According to DFT (LDA), cubic ScZrW4 (F-43m) has a near-Fermi-level density of states (DOS, window half-width ≈ 0.2 eV) of 0.681 states/eV per atom. At the optB88-vdW level, monoclinic Ag2ZnSnSTe3 (Cm) shows a mean atomic volume of 31.0 Å^3/atom. At the optB88-vdW level, SrAuSb (P63/mmc) shows a lowest q = 0 optical phonon frequency ν_opt (minus sign if imaginary) of 17.81 1/cm. According to DFT (r2SCAN), La2Ru4SiGe3N2 (Amm2) (remark: doubtful: the cell and its end members may not have kept one structure) has a mixing energy relative to LaRu2Si2N and LaRu2Ge2N in the I4/mmm structure of 0.488 meV per atom. According to DFT (PBEsol), cubic Ag3AsSe4 (P-43m) ((111) plane strained biaxially by -2.4%) has a near-Fermi-level density of states (DOS, window half-width ≈ 0.2 eV) of 0.470 states/eV per atom, an elastic strain energy of 6.412 meV per atom and an average of the two in-plane principal stresses (tension taken as positive) of -1.655 GPa. According to DFT (PBEsol), InGa2AlN2As2 (Pm) (remark: without LO-TO splitting) has a top zone-centre optical mode of 559 1/cm. According to hybrid DFT (HSE06), tetragonal RhCo3Zn4 (P4/mmm) (constrained to the RhPt3Zn4 lattice) (remark: doubtful: the cell isn't fully relaxed) has a computed band gap of 0.00 eV. At the DFT (r2SCAN) level, rhombohedral CsNa2BiBr6 (R3) shows a total (electronic + ionic) dielectric constant of 8.3. According to HSE03+SOC, Li2HgBr2I2 (P1) has a conduction-band effective mass of 0.48 m0. According to DFT (r2SCAN), C4VMo7 (P3m1) has an E_form of -0.18 eV/atom. At the DFT (PBEsol) level, HgZn5Se6 (C222) shows a mean atomic volume of 23.3 Å^3/atom. According to DFT (r2SCAN), orthorhombic RhPt2Zn (Cmmm) ((001) plane strained biaxially by -4.5%) has a mean atomic volume of 13.9 Å^3/atom. According to r2SCAN-L, orthorhombic V3CrMo (Cmcm) has a near-Fermi-level density of states (DOS, window half-width ≈ 0.4 eV) of 1.202 states/eV per atom and a mixing energy relative to V3Cr2 and V3Mo2 in the I4/mmm structure of 24.74 meV per atom. At the DFT (PBEsol) level, orthorhombic W6B3C (Amm2) shows an E_form of -0.11 eV/atom. At the DFT (PBEsol) level, BiGa2Al3As6 (P3m1) (on the lattice of InGa2Al3As6) shows a lowest q = 0 optical phonon frequency ν_opt (minus sign if imaginary) of -33.72 1/cm. According to DFT (PBEsol), Li3BrICl (Cc) has a total (electronic + ionic) dielectric constant of 5.0. At the DFT (PBEsol) level, monoclinic VMoSi3Ge (Cm) ((100) biaxial strain, ε∥ = +4.5%, ε⊥ = 0) shows a near-Fermi-level density of states (DOS, window half-width ≈ 0.2 eV) of 0.390 states/eV per atom, an elastic strain energy of 68.16 meV per atom and an average of the two in-plane principal stresses (tension taken as positive) of 16.36 GPa. At the r2SCAN+D3(BJ)-ATM+SOC level, Li3Ti3Ir3SnSi2 (Imm2) (+1.5% biaxial strain in the (100) plane) shows a mean atomic volume of 14.1 Å^3/atom. At the hybrid DFT (HSE06) level, rhombohedral ordered Sr0.5Ca0.5F (R-3m) shows an E_form of -2.97 eV/atom. At the hybrid DFT (HSE06) level, tetragonal Zr4AlGe (I422) shows a K0 of 116 GPa. At the BEEF-vdW level, cubic SnTe (+3% uniaxial deformation along [110]) shows a mean atomic volume of 34.5 Å^3/atom. In experiments on unstrained SnTe (Fm-3m), the volume is 31.11 Å³/atom (diffraction). According to DFT (PBEsol), tetragonal ordered Cd0.2Mg0.8O (I-4m2) has a total (electronic + ionic) dielectric constant of 7.0. At the hybrid DFT (HSE06) level, cubic ordered Al0.25In0.75P (Pm-3m) shows an E_form of -0.05 eV/atom. At the DFT (PBEsol) level, orthorhombic Ir2NiCuAl4 (Cmmm) shows an E_form of -0.69 eV/atom. At the r2SCAN+rVV10 level, Sc3FeO (Pm-3m) shows a mean atomic volume of 16.3 Å^3/atom. According to DFT (r2SCAN), orthorhombic BaCd2Ge2 (Fmmm) has a mean atomic volume of 25.1 Å^3/atom. Experiment gives BaCd2Ge2 (I4/mmm) a volume of 25.03 Å³/atom (298 K, diffraction). At the DFT (PBEsol) level, tetragonal MgBeGe2As4 (I-4) shows a Debye temperature (elastic) of 327.6 K. At the hybrid DFT (HSE06) level, monoclinic ScTaO4 (C2/c) (constrained to the YTaO4 lattice) shows a computed lowest direct band-gap energy E_dir of 5.365 eV. According to N12, orthorhombic Ba2Cu3S5 (Cmmm) ((001) plane strained biaxially by +3%) has a mean atomic volume of 24.2 Å^3/atom. At the optB88-vdW level, cubic ZrRuNiMg (F-43m) shows an E_form of -0.40 eV/atom. According to hybrid DFT (HSE06), rhombohedral ZnHfO3 (R-3) has a computed band gap of 5.73 eV. At the hybrid DFT (HSE06) level, monoclinic CdPbSn2Te4 (P2/m) shows an E_form of -0.34 eV/atom.